WMoSe4 (space group Pmma), sheet, 1 layer by GLLB-SC (remark: doubtful) -> electron effective mass 0.48 m₀
ordered W₀.₅Mo₀.₅N(100) surface (space group Pnnm), 4.9 Å film by PBEsol (remark: doubtful: it includes the strain energy of another functional's geometry) -> E_surf 2.21 J m-2
In2GaSb2Bi (space group Imm2) by PBEsol -> mean atomic volume 33.4 Å³ per atom
CaMg4Y (space group P-6m2) by revPBE -> DOS near EF (about ±0.4 eV) 0.820 states/eV per atom
cadmium(II) chloride (space group R3̄m), 2D sheet, 2 layers by rev-vdW-DF2 (remark: doubtful) -> hole effective mass (harmonic mean over directions) 1.133 m₀
TiPt₂TeSSe₄, 2D sheet by r²SCAN (remark: doubtful: the gap is so narrow that the bands may be inverted) -> hole effective mass (harmonic mean over directions) 0.138 m₀
Cu₃In₂AlO₆ (space group C2/m) by MACE-MPA-0 (machine-learned potential) -> polycrystalline shear modulus in the Voigt-Reuss-Hill approximation 45.86 GPa, VRH Young's modulus 123.2 GPa, νH 0.343, polycrystalline P-wave velocity 5.747 km/s, polycrystalline transverse sound velocity 2.811 km/s, Debye temperature from elastic constants 400.3 K
cubic boron phosphide(110) surface, 8.0 Å film by PBE -> calculated band gap Eg 0.56 eV [experimental value: bulk BP (adamantine, F-43m): band gap = 2.0 eV (300 K)]
Zr₅TiN₆ (space group Pmmm), Nb_Zr (site 1 of 3), 1 in 10 by r²SCAN -> energy of substitution 1.54 eV
TaWSe₄ (space group P6̄m2), Sb_Se (next to 3 W), 1 in 16 by PBE+D3(BJ) (remark: doubtful) -> DOS near EF (about ±0.4 eV) 0.508 states/eV per atom
MgZnW₂O₈ (space group P2) by LDA -> calculated largest energy gap near the Fermi level 2.972 eV, calculated energy gap between occupied and unoccupied states 2.972 eV
Ca2Mg4AsBi3 (space group P3m1), In substituting for Mg (site 3 of 4), 8.33% In by r²SCAN -> a-axis lattice constant 4.682 Å, unit-cell edge length c 15.06 Å, mean distance between the dopant and its 10 nearest neighbours 3.268 Å, change in average atomic volume 1.039 %
3C-SiC (space group F-43m), (110) surface, 13.9 Å film, hydrogen-capped by LDA -> calculated band gap Eg 1.69 eV [experimental value: bulk SiC (cubic, F-43m): band gap = 2.39 eV (300 K)]
HfZrGe₂O₈ (space group I4̄), Ga_Ge (site 2 of 2), 1 in 4 by PBE -> total spin moment per cell 1 Bohr magnetons, max. atomic spin moment ms 0.103 Bohr magnetons
copper(II) oxide (space group P4₂/mmc), v_O⁰, 32-atom cell by PW91 -> DOS near EF (about ±0.4 eV) 0.573 states/eV per atom
δ-TiH2 (space group Fm-3m) by PBE -> a-axis lattice constant 4.423 Å [experimental value: a = 4.447 Å (fcc, made under electron beam, 0.4 Mrad/s, X-ray diffraction)]
rock-salt zirconium monocarbide (space group Fm3̄m), Oᵢ⁰, 32-atom cell, C-rich by SevenNet-0 (machine-learned potential) -> defect formation enthalpy ΔHf 0.07 eV
TaWAl₁₀ (space group P312), Ta_Al⁰ (site 2 of 5), 36-atom cell, from the pure elements by PW91 (remark: doubtful: it includes the strain energy of another functional's geometry) -> defect formation enthalpy ΔHf -0.32 eV
BiSbSeTe₂ (space group C2/m) by PET-OMAD-S+D3(BJ) (machine-learned potential) (remark: without LO-TO splitting) -> ω_max(Γ) 165 cm^-1
NaInTe₂ (space group I4/mcm) by MACE-MPA-0 (machine-learned potential) -> mean atomic volume 32.4 Å³ per atom [experimental value: volume = 31.53 Å³/atom (diffraction)]
WP2 (space group Cmc21) by PBEsol -> DOS near EF (about ±0.4 eV) 0.180 states/eV per atom
TiVO₄ (space group Cmmm), Ga_Ti, 1 in 4 by PBE (remark: doubtful) -> DOS near EF (about ±0.4 eV) 0.384 states/eV per atom, spin polarization ratio near the Fermi energy 88.32 %
NbS2 (space group P42/mnm), (001) surface, 9.9 Å film by PBE -> DOS near EF (about ±0.2 eV) 0.419 states/eV per atom
In₂NP, thin (100)-oriented layer, about 8 Å thick (on the ordered crystal's own axes), with Sb for the outermost P by HSEsol -> calculated band gap Eg 1.68 eV
CoFe (space group Imma) by PBEsol -> mean atomic volume 10.9 Å³ per atom [experimental value: CoFe (Pm-3m): volume = 11.66 Å³/atom (diffraction)]
In₂Ga₂P₃Bi(010) surface (space group Cm), 8.2 Å film by PBEsol -> E_surf 0.48 J m-2
PdSeS(100) surface (space group Pca2₁), 5.8 Å film by HSE06 -> calculated band gap Eg 1.50 eV [experimental value: bulk PdSeS (alloy, Pbca): band gap = 0.65 eV]
ordered AlAs₀.₇₅P₀.₂₅ (space group P4̄3m), Pb_Al, 1 in 16 by r²SCAN -> energy of substitution 2.39 eV
MgZnAl₄O₈ (space group F4̄3m) by rigid-ion Morse (force field) -> polycrystalline shear modulus in the Voigt-Reuss-Hill approximation 83.64 GPa, VRH Young's modulus 222.6 GPa, maximum zone-centre vibrational frequency of the computational cell 951.5 cm^-1, excess enthalpy over a mechanical mixture of Fd3̄m ZnAl₂O₄ and Fd3̄m MgAl₂O₄ 0.031 meV atom⁻¹, νH 0.331, polycrystalline P-wave velocity 8.946 km/s
niobium(V) oxide(010) surface (space group Pmmn), 19.3 Å film by PW91 -> conduction band minimum below the vacuum level 4.91 eV [experimental value: Nb2O5 (phase not stated): electron affinity = 4.33 eV]
PbGeCTe (space group R3m), 2D sheet, 2 layers by rev-vdW-DF2 -> mean distance to the closest neighbouring atom 2.289 Å, height difference Δz between the highest and lowest atoms 14.82 Å, average interlayer spacing 9.106 Å
ordered Hf₀.₅Ti₀.₅N(100) surface (space group P4/nmm), 9.4 Å film by SCAN (remark: doubtful: it includes the strain energy of another functional's geometry) -> E_surf 2.73 J m-2